PBEsol on HSE06 bands + SOC gives KYS2 (R-3m) (-1.5% biaxial strain parallel to (0001)) an orientation-averaged electron mobility at room temperature of 39.05 cm²/Vs, an average in-plane electron mobility at room temperature (strain plane) of 43.40 cm²/Vs and a cross-plane electron mobility (normal to the strained plane, 300 K) of 30.35 cm²/Vs.
In the lab, ZnSe (F-43m) shows a band gap of 2.82 eV. PBEsol predicts that sphalerite zinc selenide has a calculated minimum direct band gap of 1.233 eV.
HSE06@PBE gives CaBe2P2 (P-3m1) (on the lattice of CaBe2As2) a calculated band gap of 1.60 eV.
PBEsol gives CdCu2S2 (I4/mmm) an E_f of -0.14 eV atom⁻¹.
r2SCAN predicts that B2 RhAl (Pm-3m) (at 3 GPa) has an electron-phonon interaction constant lambda of 0.112 and a mean free path of electrons at room temperature of 62.50 nm.
HSE06@PBE predicts that otavite (cadmium carbonate) has a calculated minimum direct band gap of 5.494 eV.
LDA gives ScAlGaN3 (P3m1) (remark: doubtful: it includes the strain energy of another functional's geometry) an E_f of -1.41 eV atom⁻¹.
PBEsol predicts that Li2O (Fm-3m) (+1.5% shear strain between [001] and [110]) has a lowest zone-center optical phonon frequency (negative if imaginary) of 431.8 cm-1.
MACE-MPA-0 (machine-learned potential) predicts that ScGaAl2N4 (P-42m) (+2.4% biaxial strain parallel to (001)) has an E_strain of 9.096 meV/atom and an average of the two in-plane principal stresses (tension taken as positive) of 5.007 GPa.
r²SCAN+rVV10 predicts that beta-BaCu2S2 has an effective mass of electrons of 0.28 m0.
WC gives AlB2-type titanium diboride (P6/mmm) a mean density of states in a window of roughly ±0.4 eV centred on EF of 0.129 states/eV per atom.
PBEsol gives Al3InN4 (Cm) a Hill-averaged shear modulus GH of 94.50 GPa, a Hill Young's modulus EH of 241.6 GPa, a highest zone-center phonon frequency of the computed cell of 727.8 cm-1, an energy relative to the composition-weighted average of InN and AlN in their P63mc forms of 74.00 meV/atom, a polycrystalline Poisson's ratio ν (Hill average) of 0.278 and a theoretical Vickers hardness (Hv, empirical model) of 14.27 GPa.
PET-OMAD-S (machine-learned potential) predicts that In2GaP3 (I-4m2) has a Hill-averaged shear modulus GH of 34.20 GPa, a Hill Young's modulus EH of 88.06 GPa, a C11 of 122.1 GPa, a C12 of 30.17 GPa, a C13 of 53.74 GPa and a C33 of 101.7 GPa.
PBEsol gives Al3N2P (P3m1) (in the Ga3N2P lattice) (remark: doubtful) an intrinsic resistivity at 300 K of 48.6 μΩ·cm.
MACE-MPA-0 (machine-learned potential) predicts that VAlN2 (P-4m2) has a C44 of 48.58 GPa, a polycrystalline Poisson's ratio ν (Hill average) of 0.376, a polycrystalline longitudinal sound velocity of 7.269 km/s, a polycrystalline shear wave velocity of 3.243 km/s and a Debye temperature from elastic wave velocities of 489.5 K.
Measurements on CdSe (F-43m) find a band gap of 1.7 eV (zincblende, 300 K). GW (G0W0 from PBEsol) predicts that zinc-blende cadmium selenide (F-43m) has a calculated minimum direct band gap of 1.209 eV.
WC predicts that fcc lanthanum (-2% biaxial strain parallel to (001)) has a mean density of states in a window of roughly ±0.2 eV centred on EF of 1.727 states/eV per atom and a mean carrier speed at the Fermi energy of 4.855 10⁵ m/s.
In experiments on BeO (P63mc), the band gap is 10.59 eV (ground-state structure, not zinc-blende; at Γ). HSE06@PBE gives bromellite (beryllium oxide) a calculated band gap of 9.51 eV.
PBEsol predicts that Sr2CaN2 (I4/mmm) has a crystallographic density Dx of 3.748 g/cm3, an average nearest-neighbour interatomic distance of 2.437 angstrom, a cell length a of 3.772 angstrom, a unit-cell parameter c of 15.16 angstrom and an average distance from the Ca site to its 2 nearest neighbors of 2.280 angstrom.
HSE06@PBE gives KSbO3 (R-3) a calculated minimum direct band gap of 4.719 eV.
PBEsol predicts that Cd2ZnS3 (P3m1) has an average volume per atom of 22.9 Å³/atom.
r2SCAN predicts that YNi2P2 (I4/mmm) has a mean density of states in a window of roughly ±0.2 eV centred on EF of 0.292 states/eV per atom, an isotropically averaged Drude plasma energy of 4.210 eV, an intraband plasma frequency ωp (E ∥ ab) of 4.026 eV, an unscreened plasma frequency along c of 4.556 eV, a directionally averaged resistivity–mean free path product of 15.32 10⁻¹⁶ Ω m² and a bulk resistivity × MFP, basal plane of 17.09 10⁻¹⁶ Ω m².
PBE gives B2 MgLa (Pm-3m) (-1% uniaxial strain along [001]) a mean density of states in a window of roughly ±0.2 eV centred on EF of 0.984 states/eV per atom, a mean carrier speed at the Fermi energy of 3.682 10⁵ m/s, an E_strain of 0.256 meV/atom and a uniaxial stress σ (positive in tension) of -0.281 GPa.
Experiment gives Sc (P63/mmc) at ambient pressure a C13 of 29.4 GPa (295 K, measured values compiled by Hearmon). Experiment gives Sc (hexagonal, P63/mmc) at ambient pressure a Young's modulus of 74.4 GPa. Experiment gives Sc (α, close-packed hexagonal, P63/mmc) at ambient pressure a shear modulus of 29.1 GPa (300 K), a C11 of 98.1 GPa (single crystal, 300 K) and a C33 of 105.1 GPa (single crystal, 300 K). Experiment gives Sc (α, hexagonal close-packed, P63/mmc) at ambient pressure a C12 of 45.7 GPa (single crystal, 293 K, adiabatic). PET-OMAD-S (machine-learned potential) gives hcp Sc (P63/mmc) (at 6 GPa) a Hill-averaged shear modulus GH of 30.86 GPa, a Hill Young's modulus EH of 80.07 GPa, a C11 of 106.5 GPa, a C12 of 43.20 GPa, a C13 of 45.91 GPa and a C33 of 110.2 GPa.
LDA gives LiBaAs (P6_3/mmc) (remark: doubtful) an effective mass of electrons of 0.35 m0.
PET-OMAD-S (machine-learned potential) gives ordered Mg0.75Zn0.25Se (P-43m) a Hill-averaged shear modulus GH of 15.50 GPa, a Hill Young's modulus EH of 42.09 GPa, a highest zone-center phonon frequency of the computed cell of 297.0 cm-1, an energy relative to the composition-weighted average of ZnSe and MgSe in their F-43m forms of 10.87 meV/atom, a polycrystalline Poisson's ratio ν (Hill average) of 0.358 and a polycrystalline longitudinal sound velocity of 4.326 km/s.
PBEsol gives Hf2CP (R3m) (remark: without LO-TO splitting) a top zone-centre optical mode of 586 cm-1.
PBEsol predicts that TiWAlC (P-6m2) (in the HfWAlC lattice) has a ρab (phonon-limited, 300 K) of 47.34 μΩ·cm, a 300 K lattice-scattering resistivity along c of 81.44 μΩ·cm and a mean free path of electrons at room temperature of 3.057 nm.
PBEsol gives BaZn (Pm-3m) (in the BaHg lattice) an average nearest-neighbour interatomic distance of 3.540 angstrom and an average distance from the Zn site to its 8 nearest neighbors of 3.540 angstrom.
GW (G0W0 from PBE) predicts that ZnH2O2 (P-3m1) has a calculated band gap of 4.70 eV.
RPBE predicts that Ga2AlNP2 (Imm2) has an effective mass of electrons of 0.13 m0.
HSE06 predicts that layered lithium cobalt oxide (-3% biaxial strain parallel to (10-10)) has a calculated band gap of 4.15 eV.